First-principles data

formula; symmetry; system; theory; remark; result; lab value
tetragonal TiCo5Al4; P4/mmm; -; SevenNet-l3i5 (machine-learned potential); without LO-TO splitting; maximum zone-center phonon frequency (no LO-TO splitting) 348 cm⁻¹; -
tetragonal ordered Hg0.2Zn0.8S0.6Se0.4; I-4m2; -; Stillinger-Weber (force field); -; lowest ω_opt(Γ) (< 0 if imaginary) 49.67 cm⁻¹; -
orthorhombic BiTaSe4; Pnna; -; DFT-HSE06; -; calculated minimum direct band gap 0.195 eV; -
orthorhombic TaSi3C4; Amm2; at 12 GPa; DFT (LDA); -; electronic DOS in a window of about ±0.2 eV centered on the Fermi energy 0.256 states/eV per atom; -
trigonal Y2O; P-3m1; -; DFT (LDA); doubtful: it includes the strain energy of another functional's geometry; formation energy per atom -2.08 eV per atom; -
rhombohedral SrPdCl6; R-3; -; DFT-PBEsol; doubtful; harmonic mean of the directional hole effective masses 2.416 mₑ; -
cubic dilithium disulfide; Fm-3m; -; BEEF-vdW; -; "electronic DOS in a window of about ±0.2 eV centered on the Fermi energy 1.008 states/eV per atom; mean Fermi velocity ⟨v_F⟩ 3.995 10⁵ m/s; total-energy difference E − E_P63/mmc 412.9 meV/atom"; -
orthorhombic MgV2O5; Cmcm; -; DFT-r2SCAN; -; "length of lattice vector a 3.668 Å; length of lattice vector b 10.01 Å; unit cell dimension c 10.99 Å; calculated density 3.393 g cm⁻³; average nearest-neighbour interatomic distance 1.804 Å; minimum distance from O to its nearest neighbors 1.633 Å"; a = 3.692 Å (X-ray diffraction, on the paper's own axes)
rhombohedral BiNi2GaO6; R3; -2.4% (11-20) biaxial strain; DFT-HSE06; -; "maximum atom-resolved spin moment 1.688 μ_B; E_strained − E_unstrained 10.24 meV/atom; average in-plane stress (tensile positive) -6.712 GPa"; -
monoclinic Pd2PtSn4; C2/m; -; DFT-r2SCAN; -; electronic DOS in a window of about ±0.2 eV centered on the Fermi energy 0.362 states/eV per atom; -
orthorhombic CdGePSb; I2_12_12_1; -; PET-OMat-S (machine-learned potential); without LO-TO splitting; maximum zone-center phonon frequency (no LO-TO splitting) 311 cm⁻¹; -
orthorhombic MoNbS4; Pmma; -; GFN1-xTB (tight binding); -; volume 16.9 Å^3/atom; -
VAu6Ni; P4/mmm; -; DFT-PBEsol; -; "calculated density 16.55 g cm⁻³; average nearest-neighbour interatomic distance 2.822 Å; length of lattice vector a 4.005 Å; unit cell dimension c 8.076 Å; average distance from the Ni site to its 12 nearest neighbors 2.823 Å"; -
HfZrVTe6; R3; -; optB88-vdW; -; calculated E_g 0.00 eV; -
trigonal TlCdCrF6; P312; -; DFT-HSE06; -; calculated E_g 4.92 eV; -
monoclinic C2H4N2S2; P2_1/c; at 3 GPa; r2SCAN+D3(BJ); -; "length of lattice vector a 3.650 Å; length of lattice vector b 7.407 Å; unit cell dimension c 7.959 Å; calculated density 1.903 g cm⁻³; average nearest-neighbour interatomic distance 1.179 Å; minimum distance from N to its nearest neighbors 1.033 Å"; -
alpha-Sr2CrO4; -; ferromagnetic alignment; DFT-r2SCAN; -; "electronic DOS in a window of about ±0.4 eV centered on the Fermi energy 0.341 states/eV per atom; spin polarisation near the Fermi level 99.99 %; maximum atom-resolved spin moment 1.663 μ_B"; -
Ba2IrO4; I4/mmm; -; DFT-HSE06; -; volume 15.1 Å^3/atom; -
PuCoC2; Amm2; +1.5% biaxial strain in the (001) plane; PBEsol+SOC; -; "electronic DOS in a window of about ±0.2 eV centered on the Fermi energy 1.440 states/eV per atom; maximum atom-resolved spin moment 4.315 μ_B; maximum magnitude of the site-projected orbital moment 2.532 μ_B"; -
triclinic Ni12AlAgCu2; P-1; +1.5% (010) biaxial strain; DFT-HSE06; -; "electronic DOS in a window of about ±0.4 eV centered on the Fermi energy 0.233 states/eV per atom; spin polarisation near the Fermi level -4.44 %; maximum atom-resolved spin moment 0.932 μ_B"; -
monoclinic Sn2Sb2Te3S2; Cm; (100) plane strained biaxially by -4.5%, remaining dimensions unchanged; DFT-r2SCAN; -; "E_strained − E_unstrained 35.98 meV/atom; average in-plane stress (tensile positive) -4.781 GPa"; -
NbSe2Cl2; -; ultrathin sheet, +1% in-plane uniaxial strain perpendicular to the shortest lattice vector; DFT-HSE06; -; ionization energy 5.91 eV; -
triclinic C20H19NO4; P-1; (010) plane strained biaxially by -3.6%, remaining dimensions unchanged; HSE06+D3(BJ); doubtful; harmonic mean of the directional hole effective masses 3.242 mₑ; -
triclinic Sb4As2SeS2; P1; Cm configuration; DFT-r2SCAN; -; calculated E_g 0.00 eV; -
trigonal Li7Ni2; P-31m; at the lattice parameters of Li7Au2; DFT-r2SCAN; -; "average nearest-neighbour interatomic distance 2.610 Å; average distance from the Ni site to its 12 nearest neighbors 2.764 Å"; -
VPd5; Cmmm; -0.8% biaxial strain in the (100) plane; DFT-r2SCAN; -; volume 14.6 Å^3/atom; -
PtPdV6Si4; Pm; -3% uniaxial strain along [010]; DFT-r2SCAN; -; volume 13.4 Å^3/atom; -
trigonal Ba3Nb2TiO9; P-3m1; -; MACE-MPA-0 (machine-learned potential); -; bulk modulus B 152 GPa; -
Sr2CdZnO2Te2; P3m1; -; DFT-PBEsol; -; volume 24.0 Å^3/atom; -
monoclinic ordered AsSe1.5S0.5; Cm; at the lattice parameters of Sb2Se3S; RS-DDH; -; calculated E_g 0.84 eV; -
orthorhombic CH3Cl3Sn; Pnma; -; rVV10; -; volume 19.1 Å^3/atom; volume = 20.38 Å³/atom (293 K, diffraction)
monoclinic ReSSe; Cm; -; optB88-vdW; -; electronic DOS in a window of about ±0.2 eV centered on the Fermi energy 0.264 states/eV per atom; -